Calculations on RbP$_{2}$H$_{3}$O$_{6}$ (#2) with r2SCAN+rVV10 yield a computed widest band gap in the vicinity of the Fermi level of 6.365 eV and a computed E$_{gap}$ (HOMO-LUMO) of 6.365 eV.
With RS-DDH, we obtain for mercury on the thallium site in thallium aluminum fluoride Tl$_{2}$AlF$_{5}$ (#63) (1 in 8) (remark: doubtful) a computed widest band gap in the vicinity of the Fermi level of 3.411 eV.
Calculations on fluorine on the oxygen site in Sr$_{2}$CuO$_{2}$Cl (#166) (1 in 8) with DFT-HSE06 (remark: doubtful) yield a computed widest band gap in the vicinity of the Fermi level of 1.610 eV.
Calculations on P substituting for As (4-fold site) in KCd2Zn2As3 (R-3m) (1 in 12) with CAM-B3LYP yield a computed widest band gap in the vicinity of the Fermi level of 2.678 eV and a computed E$_{gap}$ (HOMO-LUMO) of 2.678 eV.
Calculations on neutral antisite silicon on the germanium sublattice in ordered Ge$_{0.125}$Si$_{0.875}$ (#51) (32-atom cell) with DFT (LDA) yield a computed widest band gap in the vicinity of the Fermi level of 0.447 eV and a computed E$_{gap}$ (HOMO-LUMO) of 0.447 eV.
With DFT-r2SCAN, we obtain for AlSb (F-43m) a computed widest band gap in the vicinity of the Fermi level of 1.502 eV and a computed E$_{gap}$ (HOMO-LUMO) of 1.502 eV. Experiment gives it a band gap of 1.6 eV.
With DFT-HSE06, we obtain for Li substituting for Zn in a sheet of ZnMoO4 (1 in 6) a computed widest band gap in the vicinity of the Fermi level of 3.982 eV, a computed E$_{gap}$ (HOMO-LUMO) of 0.259 eV and a largest atomic spin magnetic moment of 0.236 Bohr magnetons.
With PBEsol+D3, we obtain for neutral antisite calcium on the magnesium sublattice in calcium magnesium copper phosphide Ca$_{3}$Mg$_{2}$Cu$_{2}$P$_{4}$ (#164) (33-atom cell) a computed widest band gap in the vicinity of the Fermi level of 0.351 eV and a computed E$_{gap}$ (HOMO-LUMO) of 0.351 eV.
Calculations on Mn substituting for Ag (site 1 of 2) in BeAg2SiSe4 (I-4) (25% Mn) with DFT-HSE06 (remark: doubtful: the moment doesn't fit the electron count, so bands are partly filled on this k-mesh) yield a computed widest band gap in the vicinity of the Fermi level of 2.046 eV, a computed E$_{gap}$ (HOMO-LUMO) of 0.000 eV, a M$_{tot}$ per cell of 4.25 Bohr magnetons and a largest atomic spin magnetic moment of 4.314 Bohr magnetons.
Calculations on silicon on the germanium site in CuIrGeS$_{4}$ (#74) (1 in 4) with DFT-HSE06 yield a computed widest band gap in the vicinity of the Fermi level of 1.602 eV and a computed E$_{gap}$ (HOMO-LUMO) of 1.602 eV.
Calculations on Ag$_{2}$ZnSiTe$_{4}$ (#121) with DD-RSH-CAM yield a computed widest band gap in the vicinity of the Fermi level of 1.029 eV and a computed E$_{gap}$ (HOMO-LUMO) of 1.029 eV.
With DD-PBE0, we obtain for W$_{3}$Se$_{2}$Te$_{4}$ (#187) a computed widest band gap in the vicinity of the Fermi level of 0.598 eV and a computed E$_{gap}$ (HOMO-LUMO) of 0.598 eV.
With r2SCAN0, we obtain for As substituting for S (2-fold site) in NaBS2 (R-3c) (1 in 24) (remark: doubtful) a computed widest band gap in the vicinity of the Fermi level of 2.317 eV.
With DFT-HSE06, we obtain for a neutral N vacancy in Ga2AlBN4 (P-42m) (32-atom cell) a computed widest band gap in the vicinity of the Fermi level of 2.792 eV, a computed E$_{gap}$ (HOMO-LUMO) of 1.053 eV, a M$_{tot}$ per cell of 1 Bohr magnetons and a largest atomic spin magnetic moment of 0.159 Bohr magnetons.
Calculations on Ge8SSe2Te5 (Pm) with HSE12s yield a computed widest band gap in the vicinity of the Fermi level of 0.511 eV and a computed E$_{gap}$ (HOMO-LUMO) of 0.511 eV.
Calculations on tellurium on the zinc site (site 2 of 3) in zinc molybdenum oxide Zn$_{3}$Mo$_{2}$O$_{9}$ (#11) (1 in 6) with DD-RSH-CAM yield a computed widest band gap in the vicinity of the Fermi level of 3.397 eV and a computed E$_{gap}$ (HOMO-LUMO) of 3.397 eV.
With DFT-HSE06, we obtain for Au substituting for Hf in cubic Hf3N4 (I-43d) (1 in 12) a computed widest band gap in the vicinity of the Fermi level of 0.438 eV and a computed E$_{gap}$ (HOMO-LUMO) of 0.000 eV. When undoped Hf3N4 (cubic Th3P4 type, I-43d) is measured, the band gap is 1.8 eV (nearly direct; spectroscopy combined with theory, soft X-ray spectroscopy).
With M11, we obtain for neutral interstitial copper in Sn$_{2}$Si$_{5}$CGe$_{6}$ (#1) (28-atom cell) a computed widest band gap in the vicinity of the Fermi level of 0.426 eV and a computed E$_{gap}$ (HOMO-LUMO) of 0.000 eV.
Calculations on a neutral selenium vacancy in ordered Mg$_{0.25}$Cd$_{0.75}$Se$_{0.25}$Te$_{0.75}$ (#160) (32-atom cell) with DFT-HSE06 yield a computed widest band gap in the vicinity of the Fermi level of 1.737 eV and a computed E$_{gap}$ (HOMO-LUMO) of 1.737 eV.
With DFT-HSE06, we obtain for neutral antisite indium on the gallium sublattice in ordered InGaS$_{1.5}$Se$_{1.5}$ (#5) (30-atom cell) a computed widest band gap in the vicinity of the Fermi level of 0.610 eV and a computed E$_{gap}$ (HOMO-LUMO) of 0.610 eV.
Calculations on iodine on the selenium site (next to 2 Mg) in barium calcium magnesium selenide BaCa$_{2}$MgSe$_{4}$ (#63) (12.5% I) with DFT-HSE06 yield a computed widest band gap in the vicinity of the Fermi level of 2.416 eV, a computed E$_{gap}$ (HOMO-LUMO) of 0.074 eV, a M$_{tot}$ per cell of 0.999 Bohr magnetons and a largest atomic spin magnetic moment of 0.068 Bohr magnetons.
Calculations on titanium on the germanium site in CaIrO3-type MgGeO$_{3}$ (1 in 6) with DFT (LDA) yield a computed widest band gap in the vicinity of the Fermi level of 2.439 eV and a computed E$_{gap}$ (HOMO-LUMO) of 2.439 eV. In the lab, undoped MgGeO3 (Pbca) shows an optical gap of 5.68 eV (polycrystal, 295 K, diffuse reflectance).
Calculations on neutral antisite gallium on the indium sublattice (next to 2 As and 2 P) in ordered In$_{0.6}$Ga$_{0.4}$P$_{0.2}$As$_{0.8}$ (#8) (30-atom cell) with MGGAC yield a computed widest band gap in the vicinity of the Fermi level of 1.369 eV and a computed E$_{gap}$ (HOMO-LUMO) of 1.369 eV.
Calculations on the indium gallium aluminum arsenide InGa$_{2}$Al$_{3}$As$_{6}$ (#25) with DFT-HSE06 yield a computed widest band gap in the vicinity of the Fermi level of 1.533 eV and a computed E$_{gap}$ (HOMO-LUMO) of 1.533 eV.
With DFT-r2SCAN, we obtain for neutral antisite hafnium on the germanium sublattice in HfGe$_{3}$Si$_{2}$N$_{8}$ (#160) (28-atom cell) a computed widest band gap in the vicinity of the Fermi level of 2.260 eV and a computed E$_{gap}$ (HOMO-LUMO) of 2.260 eV.
With AM05, we obtain for Sc substituting for Zn in Cu2ZnSiS4 (Pmn21) (1 in 4) a computed widest band gap in the vicinity of the Fermi level of 1.365 eV and a computed E$_{gap}$ (HOMO-LUMO) of 0.000 eV. In the lab, undoped Cu2ZnSiS4 (orthorhombic, wurtzite-derived, Pmn21) shows a band gap of 2.94 eV.
With DFT (LDA), we obtain for Cd2Zn4S5Se (Cm) a computed widest band gap in the vicinity of the Fermi level of 0.945 eV and a computed E$_{gap}$ (HOMO-LUMO) of 0.945 eV.
With RS-DDH, we obtain for tellurium on the vanadium site in strontium vanadium oxide Sr$_{3}$V$_{2}$O$_{8}$ (#166) (1 in 4) a computed widest band gap in the vicinity of the Fermi level of 2.138 eV, a computed E$_{gap}$ (HOMO-LUMO) of 1.619 eV and a largest atomic spin magnetic moment of 0.217 Bohr magnetons. When undoped Sr3V2O8 (R-3m) is measured, the band gap is 3.45 eV (powder, 295 K, UV-visible diffuse reflectance).
With r2SCANh, we obtain for a neutral selenium vacancy in GeSe$_{2}$ (#122) (30-atom cell) a computed widest band gap in the vicinity of the Fermi level of 1.983 eV and a computed E$_{gap}$ (HOMO-LUMO) of 1.983 eV. When undoped GeSe2 (amorphous) is measured, the optical gap is 2.24 eV (298 K, approximate).
Calculations on ordered Hf$_{0.75}$Zr$_{0.25}$O$_{2}$ (#111) with DFT (LDA) yield a computed widest band gap in the vicinity of the Fermi level of 4.329 eV and a computed E$_{gap}$ (HOMO-LUMO) of 4.329 eV.
With PBE0-1/3, we obtain for rhombohedral MoS$_{2}$ a computed widest band gap in the vicinity of the Fermi level of 2.434 eV and a computed E$_{gap}$ (HOMO-LUMO) of 2.434 eV.
Calculations on titanium on the vanadium site in rubidium lithium vanadium sulfide Rb$_{2}$LiVS$_{4}$ (#70) (1 in 4) with DFT-HSE06 (remark: doubtful: the k-mesh, or the interpolation on it, may be too coarse) yield a computed widest band gap in the vicinity of the Fermi level of 2.517 eV, a M$_{tot}$ per cell of 0.000 Bohr magnetons and a largest atomic spin magnetic moment of 0.006 Bohr magnetons.